Computed values

At the SevenNet-0 (machine-learned potential) level, NbTi3O8 (C222) shows a Hill-averaged shear modulus GH of 36.84 GPa and a VRH-averaged elastic modulus E of 102.5 GPa.
According to r2SCAN, B2 CuTi (Pm-3m) (remark: doubtful: it includes the strain energy of another functional's geometry) has a formation energy of -0.08 eV/atom. Experiment gives CuTi (P4/nmm) a formation enthalpy of -22.2 kJ/mol (powder, calorimetry).
At the HSE06 level, a 2D sheet of GeBi₂SeTe₃ (remark: doubtful) shows an electron affinity of 5.22 eV.
At the GW (G0W0 from PBE) level, AlInN2 (P4/mmm) shows a theoretical band gap of 2.27 eV. Experimentally, Al0.5In0.5N (alloy, wurtzite, P63mc) has an optical gap of 2.56 eV (film, sputtered on sapphire, degenerate n-type 10^20-10^21 cm-3, Burstein-Moss shifted).